DFT results

KCaZrTaO₆ in F4̄3m, at 2 GPa
functional: HSE06@PBE
calculated lowest direct bandgap: 4.634 eV

ScInAlN₃ in P3m1, -1.5% biaxial strain in the (10-10) plane
functional: DFT (PBE)
calculated lowest direct bandgap: 2.255 eV

BaPbZrHfO₆ in Pmm2, on the lattice of BaPbZrTiO6
functional: DFT-LDA
calculated lowest direct bandgap: 3.908 eV

Pb₂BiTaO₆ in Amm2, +2.25% shear strain between [001] and [100]
functional: HSE06 hybrid DFT
calculated lowest direct bandgap: 2.842 eV

ScAlN2 in P4/mmm, +2% uniaxial strain along [100], other dimensions held
functional: GW (G₀W₀@PBE)
calculated lowest direct bandgap: 1.715 eV

Ba₂SnTiO₆ in P4/mmm, started as Pmm2
functional: HSE06 hybrid DFT
calculated lowest direct bandgap: 4.188 eV

Be2C in Fm-3m, +0.8% biaxial strain in the (110) plane
functional: GW (G₀W₀@LDA)
calculated lowest direct bandgap: 5.247 eV

t-HfO₂, +4.5% biaxial strain in the (001) plane
functional: DFT (PBEsol)
calculated lowest direct bandgap: 3.724 eV
lab value: unstrained HfO2 (phase not stated): smallest direct gap 5.9 eV

Pb₂SnTiO₆ in Fm3̄m, at 3 GPa
functional: HSE06 hybrid DFT
calculated lowest direct bandgap: 4.270 eV

LiBiO3 in R-3c
functional: DFT (PBEsol)
calculated lowest direct bandgap: 0.709 eV
lab value: LiBiO3 (Pccn): optical gap 1.8 eV (diffuse reflectance)

ordered Mg₀.₅Zn₀.₅O in P3m1
functional: AM05
calculated lowest direct bandgap: 1.481 eV
lab value: Mg0.5Zn0.5O (alloy, P63mc): band gap 4.5 eV (film)

Cd₄Zn₂SSe₅ in P3m1, -1% biaxial strain in the (0001) plane
functional: HSE06@PBE
calculated lowest direct bandgap: 1.470 eV

Sc3GaO6 in R3, on the lattice of In3GaO6
functional: PBE0
calculated lowest direct bandgap: 6.550 eV

In₅AlP₆ in P4̄m2
functional: WC
calculated lowest direct bandgap: 0.998 eV

AlTaO₄ in C2/c
functional: DFT (PBE)
calculated lowest direct bandgap: 3.318 eV

PbO in P4/nmm, on the lattice of SnO
functional: r2SCAN+rVV10
calculated lowest direct bandgap: 1.885 eV
lab value: unstrained PbO (P4/nmm): smallest direct gap 2.84 eV (300 K, optical absorption)

WMoS₂Se₂ in Cm, +1.2% shear strain between [010] and [001]
functional: PBE0@PBE
calculated lowest direct bandgap: 2.534 eV
lab value: WMoS2Se2 (alloy, P63/mmc): optical gap 1.74 eV (nanostructure, UV-Vis absorbance)

2H-WTe₂ in P6₃/mmc
functional: PBE0
calculated lowest direct bandgap: 2.197 eV

ordered Sn₀.₅Si₀.₅O₂ in P3̄m1
functional: PBE0@PBE
calculated lowest direct bandgap: 4.270 eV

ordered AlSb₀.₅As₀.₅ in Pmn2₁
functional: PBE+D3(BJ)
calculated lowest direct bandgap: 0.920 eV

In5GaAs6 in P-4m2, at 1.5 GPa
functional: PBEsol0
calculated lowest direct bandgap: 1.209 eV

Rb2Ca2Cl5Br in Cmmm, on the lattice of Cs2Ca2Cl5Br
functional: PBE0@PBE
calculated lowest direct bandgap: 6.703 eV

PbCO₄ in I4₁md
functional: DFT (PBEsol)
remark: doubtful: the gap is so narrow that the bands may be crossed or inverted
calculated lowest direct bandgap: 0.064 eV

AlB₇P₈ in Pmm2, at 1 GPa
functional: rev-vdW-DF2
remark: doubtful: the gap is so narrow that the bands may be crossed or inverted
calculated lowest direct bandgap: 0.508 eV

CdZn3O4 in P-43m
functional: DFT-LDA
calculated lowest direct bandgap: 0.249 eV
lab value: CdZn3O4 (alloy, P63mc): band gap 2.46 eV (film, near-band-edge luminescence)

AlLuO₃ in P3m1
functional: HSE06 hybrid DFT
calculated lowest direct bandgap: 4.896 eV

ordered In₀.₅Al₁.₅O₃ in R3, +2.4% biaxial strain in the (0001) plane
functional: HSE06@PBE
calculated lowest direct bandgap: 5.049 eV

Pb2Bi2Se5 in P-3m1, +2% biaxial strain in the (0001) plane, other dimensions held
functional: HSE06@PBE
calculated lowest direct bandgap: 0.874 eV

MgSb₂O₆ in P4₂/mnm, -1.5% biaxial strain in the (001) plane
functional: PBE0@PBE
calculated lowest direct bandgap: 3.620 eV
lab value: unstrained MgSb2O6 (P42/mnm): optical gap 4.3 eV (powder, optical)

ordered MgS₀.₅Se₀.₅ in P4̄m2
functional: HSE06 hybrid DFT
calculated lowest direct bandgap: 3.856 eV

rock salt NaBr in Fm3̄m
functional: GW (G₀W₀@PBE)
calculated lowest direct bandgap: 6.835 eV
lab value: band gap 7.5 eV (NaCl structure)

wurtzite SiC
functional: GFN1-xTB (tight binding)
calculated lowest direct bandgap: 4.215 eV
lab value: SiC (3C, F-43m): smallest direct gap 5.8 eV (X5v-X1c critical point transition, assigned with band calculation, reflectivity)